DFT results

B1 indium nitride | r²SCAN | volume 12.6 Å³/atom [experiment: InN (P63mc): volume 15.39 Å³/atom (diffraction)]